Formula & Symmetry & Functional & Equilibrium volume V_0 from ML force field relaxation only (no DFT relaxation) [A^3/atom] & Formation energy from a machine-learning potential on its own relaxed structure without DFT relaxation [eV/atom] & MLIP energy above competing phases (MLIP-relaxed structure, no DFT relaxation) [meV atom⁻¹] & experiment \\
\hline
NdO4H5 & Pnma, #62 & a learned potential, on a structure that the potential relaxed and DFT didn't & 8.98 & -1.780 & 48 & - \\
NaRhGe2O6 & R3, #146 & a learned potential, on a structure that the potential relaxed and DFT didn't & 9.93 & -1.665 & 96 & - \\
LiCaCrN3 & Cc, #9 & a learned potential, on a structure that the potential relaxed and DFT didn't & 12.69 & -0.622 & 139 & - \\
Mg2Ru3CuSn2 & P-4m2, #115 & a learned potential, on a structure that the potential relaxed and DFT didn't & 15.38 & -0.184 & -7 & - \\
CsMgMoN3 & Cmc21 & a learned potential, on a structure that the potential relaxed and DFT didn't & 14.82 & -0.452 & 206 & - \\
K3CuO3 & P-62m, #189 & a learned potential, on a structure that the potential relaxed and DFT didn't & 17.90 & -1.112 & 117 & - \\
Rh3Be3Si & R-3, #148 & a learned potential, on a structure that the potential relaxed and DFT didn't & 10.73 & -0.634 & 114 & - \\
Li14N5 & C2, #5 & a learned potential, on a structure that the potential relaxed and DFT didn't & 11.58 & -0.383 & 57 & - \\
Cs2NiHPO5 & P21/m, #11 & a learned potential, on a structure that the potential relaxed and DFT didn't & 18.31 & -2.014 & 58 & - \\
Zr2AlAs2 & P-3m1 & a learned potential, on a structure that the potential relaxed and DFT didn't & 20.10 & -0.444 & 632 & - \\
TmHfS & P4/nmm, #129 & a learned potential, on a structure that the potential relaxed and DFT didn't & 21.28 & -1.384 & 111 & - \\
Cs3Mo2S5 & P3m1 & a learned potential, on a structure that the potential relaxed and DFT didn't & 33.59 & -0.968 & 126 & - \\
ZrNi3H4 & Pmn21, #31 & a learned potential, on a structure that the potential relaxed and DFT didn't & 7.95 & -0.262 & 27 & - \\
CeMo4O13 & Cmmm, #65 & a learned potential, on a structure that the potential relaxed and DFT didn't & 12.16 & -2.240 & 51 & - \\
boron trioxide & Cc, #9 & a learned potential, on a structure that the potential relaxed and DFT didn't & 11.22 & -2.644 & 42 & B2O3 (P3121): volume = 9.05 Å³/atom (diffraction); B2O3 (hexagonal, P3121): formation enthalpy = -1272.8 kJ/mol, or -2.6383 eV/atom (298 K) \\
Na8TiO6 & R-3, #148 & a learned potential, on a structure that the potential relaxed and DFT didn't & 12.01 & -1.796 & 167 & - \\